When GdBO3 (space group Pbcm) is calculated with PBE, the magnetic moment per atom is 0.0 μB per atom. Experiment gives GdBO3 (C2/c) a saturation moment per atom of 1.32 μB (powder, 2 K, magnetisation saturated in 9 T).

When RbYbBr3 (space group Pnma) is calculated with r2SCAN, the magnetic moment per atom is 0.0 μB per atom.

When CsCu(ClO4)Cl2 (space group Cmcm) is calculated with r2SCAN, the formation enthalpy is -0.7 eV/atom.

When RbMgMnSb2 (space group I-4m2) (double counting: fixed, kelvin: 600) is calculated with PBEsol+DMFT at 600 K with a fixed double counting, paramagnetic, the theoretical paramagnetic-phase band gap from dynamical mean-field theory is 0.0 eV, the maximum single-axis long-lived local moment of the paramagnetic phase from DMFT is 3.9 μ_B and the largest unscreened (instantaneous) local moment along one axis within DMFT is 4.02 μ_B.